Computed values

At the r²SCAN+D3(BJ) level, ReVMo2S8 (#44) (under biaxial strain of +2.4% in the (010) plane, other dimensions fixed) (remark: doubtful: the gap is so narrow that the bands may be inverted) shows an orientationally averaged effective hole mass (harmonic average) of 0.751 m_0.
At the r²SCAN level, GaCo4 (#87) (remark: doubtful; without LO-TO splitting) shows a highest phonon wavenumber at q = 0 (without LO–TO splitting) of 265 cm^-1.
According to vdW-DF-cx, AgAuBr5 (#12) (biaxially strained by -1.6% in the (100) plane) has a computed bandgap of 0.00 eV.
According to GGA-PBEsol, UMgBa2O6 (#225) (under biaxial strain of +3% in the (111) plane, other dimensions fixed) (remark: without LO-TO splitting) has a highest phonon wavenumber at q = 0 (without LO–TO splitting) of 705 cm^-1. Measurements on unstrained UMgBa2O6 (Fm-3m) find a highest zone-centre phonon of 753 cm⁻¹ (powder, Raman).